Simulation summary

We ran HSE06 hybrid DFT on Cu2Sn2AsBiSb2 (space group C2) and found that its electronic density of states near the Fermi level (within about 0.2 eV) is 0.057 states/eV per atom. We ran HSE06+D3 on InSe (indium monoselenide) (space group C2/m, monoclinic) (+1.5% (100) biaxial strain) and found that its cell volume per atom is 29.0 Å³ per atom. We ran r2SCAN+rVV10 on Ga3AlP2Sb2 (space group R3m, rhombohedral) (ε_[11-20] = +2.4%, uniaxial) and found that its cell volume per atom is 24.6 Å³ per atom. When Ag2CdGeSe3Te (space group Cm) (+1.6% biaxial strain in the (010) plane, other dimensions held) is calculated with PET-OMat-S (machine-learned potential), the E(ε) − E(0) is 4.372 meV atom⁻¹ and the average in-plane stress (tensile positive) is 1.463 GPa. We ran PET-MAD-S 1.6 (machine-learned potential) on Be2Zn3Se4Te (space group R3m, rhombohedral) and found that its c44 is 31.33 GPa, its Hill-averaged Poisson ratio is 0.261, its vL (polycrystal) is 4.615 km s⁻¹, its transverse elastic wave velocity in the polycrystal is 2.626 km s⁻¹ and its elastic-constant Debye temperature TD is 311.9 K. When Cd2HgZnS4 (space group P3m1, trigonal) is calculated with HSE06 hybrid DFT, the theoretical bandgap is 1.62 eV. When Sr2CaRuO6 (space group I4/m, tetragonal) is calculated with DFT-LDA, the electronic density of states near the Fermi level (within about 0.4 eV) is 0.465 states/eV per atom, the spin polarization near the Fermi level is 33.90 % and the largest single-site spin moment (m_max) is 1.039 μB. When Ag2CuAl3 (space group Cmmm) is calculated with PET-OMat-S (machine-learned potential), the incompressibility is 90 GPa. When Mn2Fe2Ni (space group I4mm, tetragonal) (ε_[001] = +0.5%, uniaxial) is calculated with SevenNet-0 (machine-learned potential) (remark: without LO-TO splitting), the ω_max(Γ) is 410 1/cm. We ran GGA-PBEsol on pretulite (scandium phosphate) and found that its cell volume per atom is 10.4 Å³ per atom. Measurements on it find a volume of 10.50 Å³/atom (diffraction). We ran r2SCAN meta-GGA on ScYAl2N4 (space group P2/m, monoclinic) and found that its lowest Γ-point phonon frequency excluding acoustic modes (imaginary reported as negative) is 118.4 1/cm, its mean phonon thermal conductivity κph at a temperature of 300 K is 8.654 W/(m·K) and its isotopically pure lattice thermal conductivity κ_pure at room temperature, averaged over x, y and z is 8.654 W/(m·K). We ran HSE06 hybrid DFT on AgAlS2 (silver aluminum sulfide) (space group P3m1, trigonal) and found that its theoretical smallest valence-to-conduction band gap at the same k-point is 3.143 eV. In the lab, AgAlS2 (I-42d) shows a band gap of 3.13 eV (single crystal, room-temperature gap). We ran r2SCAN+D3(BJ) on Mg2Al2S2Se3 (space group P-3m1) (remark: without LO-TO splitting) and found that its ω_max(Γ) is 582 1/cm. When TiV2Mo (space group F-43m) is calculated with PET-OMat-S (machine-learned potential), the modulus of rigidity (Hill average) is 15.93 GPa, the E_VRH is 46.27 GPa, the c11 is 224.8 GPa, the c12 is 127.9 GPa, the c44 is 5.83 GPa and the Hill-averaged Poisson ratio is 0.452. When Fe3Ni5 (space group P2/m, monoclinic) is calculated with HSE06 hybrid DFT, the electronic density of states near the Fermi level (within about 0.4 eV) is 0.270 states/eV per atom, the spin polarization near the Fermi level is -18.81 % and the largest single-site spin moment (m_max) is 3.415 μB. We ran SevenNet-l3i5 (machine-learned potential) on Ta2Ti3C2N3 (space group P3m1, trigonal) and found that its lowest Γ-point phonon frequency excluding acoustic modes (imaginary reported as negative) is 52.60 1/cm. We ran HSE06+D3(BJ) on AgAuS2 (space group C2/m, monoclinic) (ε_[100] = +2%, uniaxial) (remark: without LO-TO splitting) and found that its ω_max(Γ) is 351 1/cm. When Al4O4I3Br (space group Cm, monoclinic) (with the lattice vectors of Sc4O4I3Br) is calculated with DFT-LDA, the theoretical smallest valence-to-conduction band gap at the same k-point is 1.461 eV. We ran r2SCAN+rVV10 on InAl4As2Sb3 (space group Cm, monoclinic) (remark: doubtful: it includes the strain energy of another functional's geometry) and found that its E_f is -0.33 eV per atom. When RuSn2 (space group I4/mcm) (+1% biaxial strain in the (110) plane) is calculated with r2SCAN meta-GGA, the strain perpendicular to the (110) plane is -0.737 %. We ran r2SCAN meta-GGA on wolframite-type gallium tantalate (space group P2/c, monoclinic) (remark: without LO-TO splitting) and found that its ω_max(Γ) is 841 1/cm. We ran GGA-PBEsol on MgAgSb (magnesium silver antimonide) (space group P6_3mc, hexagonal) and found that its lowest Γ-point phonon frequency excluding acoustic modes (imaginary reported as negative) is 48.02 1/cm. When La2Pt4ZnAg3 (space group C222) is calculated with r2SCAN meta-GGA, the E_f is -0.68 eV per atom. When ordered Mg0.2Zn0.8O (space group R3m, rhombohedral) is calculated with DFT-LDA (remark: doubtful: it includes the strain energy of another functional's geometry), the E_f is -1.96 eV per atom.